Simulation summary

Calculations on PtRu<sub>2</sub> (#164) with r2SCAN yield a DOS within ~0.2 eV of E<sub>F</sub> of 1.060 states/eV per atom.
With PBE, we obtain for TiBaLiH<sub>6</sub> (#216) a DOS within ~0.2 eV of E<sub>F</sub> of 0.704 states/eV per atom, a spin polarization around the Fermi energy of 100 % and a highest spin moment of any atom of 0.546 Bohr magnetons.
Experimentally, GaAs (F-43m) has a volume of 22.59 Å³/atom (diffraction). With optB88-vdW, we obtain for wurtzite GaAs a V/N of 24.2 Å³ per atom.
With WC, we obtain for VTi<sub>3</sub>Hf<sub>2</sub>N<sub>6</sub> (#8) (remark: doubtful: it includes the strain energy of another functional's geometry) a ΔE<sub>f</sub> of -1.79 eV per atom.
Experiment gives Mo2Se3Te (alloy, P63/mmc) an optical gap of 1.42 eV (1 layer, photoluminescence peak). With GW (G0W0 from PBE), we obtain for Mo<sub>2</sub>Se<sub>3</sub>Te (#156) (+1.5% uniaxial strain along [0001]) a theoretical bandgap of 1.04 eV.
Calculations on ZrAgSi2 (P4/nmm) (+3.6% shear strain between [110] and [001]) with PET-OMat-S (machine-learned potential) yield a strain energy of 5.096 meV/atom and a σ<sub>shear</sub> of 2.629 GPa.
Calculations on VTe<sub>2</sub> (#164) with PET-OMat-S (machine-learned potential) (remark: without LO-TO splitting) yield a highest phonon wavenumber at q = 0 (without LO–TO splitting) of 285 cm-1.
Calculations on GeSiN<sub>2</sub>O (#9) (+0.5% biaxial strain in the (001) plane) with HSE06@PBE yield a theoretical E<sub>g</sub>^dir of 5.336 eV.
With LDA, we obtain for ZnCdSeTe (P3m1) a Voigt–Reuss–Hill shear modulus of 20.42 GPa, a modulus of elasticity (Hill average) of 54.57 GPa, an elastic stiffness coefficient c<sub>11</sub> of 84.26 GPa, an elastic stiffness coefficient c<sub>12</sub> of 43.58 GPa and an elastic stiffness coefficient c<sub>13</sub> of 35.51 GPa.
With GFN1-xTB (tight binding), we obtain for GaB<sub>4</sub>N<sub>3</sub>As<sub>2</sub> (#8) (remark: doubtful: it relaxed to a cell whose proportions differ from the given one's by over 8%) a lowest zone-center optical phonon frequency (negative if imaginary) of -159.7 cm-1.
With PBEsol, we obtain for BaSrHf2O6 (P4/mmm) (+0.75% biaxial strain in the (001) plane) a V/N of 14.2 Å³ per atom.
With LDA, we obtain for AlB<sub>3</sub>N<sub>2</sub>P<sub>2</sub> (#25) (remark: doubtful) a DOS within ~0.2 eV of E<sub>F</sub> of 0.108 states/eV per atom.
With WC, we obtain for TiSiO<sub>4</sub> (#5) (+1% biaxial strain in the (010) plane) (remark: doubtful) a CBM effective mass of 1.96 m_e.
With SevenNet-0+D3(BJ) (machine-learned potential), we obtain for Ti<sub>2</sub>SnPb<sub>3</sub>O<sub>9</sub> (#65) a ΔE<sub>f</sub> of -2.09 eV per atom.
Calculations on PtSnS<sub>4</sub> (#164) with PBE+D3(BJ) yield a theoretical bandgap of 0.57 eV.
With r2SCAN, we obtain for weberite-type AlCoAg<sub>2</sub>F<sub>7</sub> a net spin moment of 0.00 μ_B/atom.